Simulation summary

Within PBEsol, Y$_{2}$ScInN$_{4}$ (R$\bar{3}$m) is found to have a hole eff. mass (directional harmonic avg.) of 0.538 m_0, a VRH shear modulus G of 108.6 GPa, an isotropic Young's modulus in the Voigt–Reuss–Hill (VRH) scheme of 271.5 GPa, an elastic tensor component C$_{11}$ of 347.5 GPa and an elastic tensor component C$_{12}$ of 106.4 GPa.
AuAg$_{2}$Sb (P3m1) was studied in LDA, where its formation energy equals 0.17 eV per atom.
Within r2SCAN, Sr$_{2}$PdSe$_{3}$ (Immm) is found to have an atomic volume of 27.2 Å3/atom.
Within PBE+SOC, ZnIn$_{2}$ (Fm$\bar{3}$m) is found to have a calculated energy gap of 0.00 eV.
osbornite (TiN) (ε = +2.4% along [111], all other strain components zero) was studied in GFN1-xTB (tight binding), where its strain energy equals 6.722 meV/atom and its tension-positive uniaxial stress equals 8.356 GPa.
Within GLLB-SC, ordered Ga$_{0.75}$Al$_{0.25}$P (I$\bar{4}$2m) (at the lattice parameters of Ga$_{3}$AlAs$_{4}$) (remark: doubtful) is found to have an electron effective mass m* of 0.13 m_0.
Within RPBE, rock-salt PbSe (Fm$\bar{3}$m) is found to have an atomic volume of 30.9 Å3/atom. In experiments on it, the volume is 28.71 Å³/atom (diffraction).
B$_{2}$NAs (P$\bar{4}$m2) ((100) in-plane biaxial strain of -1%) was studied in r2SCAN, where its strain energy equals 3.461 meV/atom and its mean in-plane stress σ$_{∥}$ (positive = tensile) equals -5.607 GPa.
Mg$_{2}$GeO$_{4}$ (Fd$\bar{3}$m) ((001) in-plane biaxial strain of +1.5%) was studied in HSE06@PBE, where its calculated smallest valence-to-conduction band gap at the same k-point equals 4.978 eV. In the lab, Mg2GeO4 (spinel, Fd-3m) shows an optical gap of 5.1 eV (film, spectroscopic ellipsometry).
B1 CdO ((111) in-plane biaxial strain of -1.5%) was studied in PBE+D3(BJ), where its strain energy equals 3.605 meV/atom and its mean in-plane stress σ$_{∥}$ (positive = tensile) equals -2.944 GPa.
Within PBEsol, rutile SnO2 (P42/mnm) (at 3 GPa) is found to have an atomic volume of 12.0 Å3/atom. When SnO2 (P42/mnm) at ambient pressure is measured, the volume is 11.91 Å³/atom (diffraction).
zinc-blende ZnS (F-43m) (+2.4% biaxial strain in the (001) plane) was studied in PBE, where its atomic volume equals 20.5 Å3/atom. Experiment gives unstrained ZnS (F-43m) a volume of 20.51 Å³/atom (diffraction).
Within PBE, BN (F-43m) is found to have an electron effective mass m* of 0.39 m_0.
Within LAK, RuWN (P4/nmm) is found to have a density of states within about 0.2 eV of the Fermi energy of 0.683 states/eV per atom.
Within WC, NaYSe$_{2}$ (R$\bar{3}$m) is found to have a calculated energy gap of 1.72 eV.
Pd2AgSn (P-6m2) was studied in vdW-DF-cx, where its density of states within about 0.2 eV of the Fermi energy equals 0.362 states/eV per atom and its average band velocity magnitude at E$_{F}$ equals 6.653 10⁵ m/s.